| Formula | Symmetry | System | observed | Functional | Remark | Result |
|---|---|---|---|---|---|---|
| tetragonal dinickel boride | #140 | neutral interstitial B, supercell size: 24 atoms, chemical potential limit: Ni-rich | - | PBE | doubtful: it includes the strain energy of another functional's geometry | formation energy E_f 3.65 eV |
| rhombohedral Al2As5In3 | #160 | Hg replacing In (site 2 of 3), 1/12 substitution | - | HSE06 | - | computed gap between the highest occupied and lowest unoccupied levels 0.000 eV |
| trigonal S3SeW2 | #156 | Bi replacing W (next to 3 S and 3 Se), 1/8 substitution | - | rev-vdW-DF2 | - | computed gap between the highest occupied and lowest unoccupied levels 0.000 eV |
| (110) cubic AuGaLi2 surface | #216 | 6.5 Å thick film | - | PBE+rVV10L | - | work function 3.79 eV |
| monoclinic Au2I2PTe3 | #6 | - | - | PET-OMat-S (machine-learned potential) | - | incompressibility 30 GPa |
| monoclinic CdO3Sn2 | #12 | N replacing O (next to 1 Cd and 3 Sn), 1/18 substitution | - | r2SCAN+rVV10 | - | total magnetization of the cell 1 μB; highest spin moment of any atom 0.118 μB |
| InGa5As6 | Cm | - | - | PET-MAD-S 1.6 (machine-learned potential) | - | atomic volume 23.7 Å³ per atom |
| Li2BaGa2 | I4/mmm | - | - | PBEsol | - | a 4.960 Å; c-axis length 9.532 Å; crystal density 4.117 g/cm^3; mean nearest-neighbor separation 2.764 Å; shortest interatomic contact 2.455 Å |
| NiW | - | (110) slab, approx. thickness 9 Å, Mn instead of the outermost W | - | PBEsol | - | net magnetic moment μ 0.73 μ_B/atom |
| orthorhombic LaMnSi2 | #63 | - | net moment 0.45 μB/atom (extrapolated to infinite field, at 4.2 K, by magnetic measurements, on a polycrystal) | LDA | - | net magnetic moment μ 0.43 μ_B/atom |
| (110) half-Heusler NiSbSc surface | - | 14.9 Å thick film | - | LDA | - | ionization energy 3.85 eV |
| hexagonal Fe3Sn | #194 | Al replacing Sn, 1/6 substitution | - | r2SCAN+rVV10 | doubtful: it includes the strain energy of another functional's geometry | substitution energy -0.53 eV |
| (110) Heusler MnRh2Sn surface | #225 | 4.4 Å thick film | - | LDA | - | work function 4.86 eV |
| orthorhombic lithium orthogermanate | #63 | Al replacing Ge, 1/4 substitution | - | PBEsol | - | total magnetization of the cell 1 μB; highest spin moment of any atom 0.190 μB |
| CdI2-type hafnium disulphide | - | free-standing 2D crystal, layer count 2 | - | LDA | - | computed minimum vertical band gap 1.810 eV |
| tetragonal HfNi4P2 | #136 | - | - | PBEsol | - | computed energy gap 0.00 eV |
| monoclinic GeO6SiZr | #3 | - | - | MACE-MPA-0 (machine-learned potential) | doubtful: the cell and its end members may not have kept one structure | enthalpy of mixing ΔH_mix from the C222 end members ZrSi2O6 and ZrGe2O6 9.91 meV/atom |
| LaTe2 | Pma2 | (100) surface, 6.8 Å film | - | PBEsol | - | mean nearest-neighbor separation 3.137 Å; film thickness (nucleus to nucleus) 4.525 Å; shortest interatomic contact 3.087 Å |
| (010) orthorhombic FeNiPd surface | #44 | 5.3 Å thick film | - | LDA | doubtful: it includes the strain energy of another functional's geometry | surface formation energy 2.71 J/m2 |
| Al3Ag | Pm-3m | - | - | PBE | - | DOS within ~0.4 eV of EF 0.357 states/eV per atom; ħω_p (directional average) 10.24 eV; directionally averaged resistivity–mean free path product 6.724 10⁻¹⁶ Ω m² |
| SnBi4Te7 | P-3m1 | - | - | LAK | - | computed largest energy gap near the Fermi level 0.613 eV; computed gap between the highest occupied and lowest unoccupied levels 0.613 eV |
| Hf4ZrNbN6 | P3m1 | - | - | PBEsol | - | DOS within ~0.4 eV of EF 0.320 states/eV per atom |
| orthorhombic Au3CuNi2Sn2 | #38 | - | - | PBEsol | - | a 4.114 Å; cell length b 5.666 Å; c-axis length 11.15 Å |
| TaS2 | R-3m | sheet, 1 layer | TaS2 (P63/mmc): work function 5.6 eV | PBE | - | work function 5.15 eV |
| trigonal As2GaIn2Sb | #156 | neutral As-on-Sb antisite defect, 24-atom cell, chemical potentials of the pure elements | - | LAK | doubtful: it includes the strain energy of another functional's geometry | formation energy E_f -0.79 eV |
| (111) L12 Ir3Zr surface | #221 | 6.9 Å thick film | - | PBE | - | mean nearest-neighbor separation 2.751 Å; film thickness (nucleus to nucleus) 4.572 Å; shortest interatomic contact 2.737 Å |
| cubic sodium hexafluoroarsenate(V) | #225 | (001) surface plane, 8.1 Å thick film | - | LDA | - | electron affinity 5.05 eV |
| monoclinic Cd2MgS4Zn | #6 | Cl replacing S (next to 3 Cd and 1 Zn), 25% Cl doping | - | PBE | - | computed largest energy gap near the Fermi level 0.660 eV; computed gap between the highest occupied and lowest unoccupied levels 0.000 eV |
| monoclinic InN3SiZn | #9 | - | - | PBEsol | - | atomic volume 11.7 Å³ per atom |
| rhombohedral indium(II) sulfide | #160 | free-standing 2D crystal, layer count 1 | - | PET-OMat-S+D3(BJ) (machine-learned potential) | - | cleavage energy Ecl 0.30 J/m2 |
| (100) orthorhombic AsNbPTa surface | #44 | 10.0 Å thick film | - | LDA | - | mean nearest-neighbor separation 2.476 Å; film thickness (nucleus to nucleus) 8.617 Å; shortest interatomic contact 2.356 Å |
| tetragonal AsBaPPd2 | #99 | - | - | PET-OMAD-S (machine-learned potential) | - | modulus of rigidity (Hill average) 29.49 GPa; Hill-averaged Young's modulus 75.72 GPa; c11 140.7 GPa; c12 33.34 GPa; c13 40.21 GPa; c33 59.13 GPa |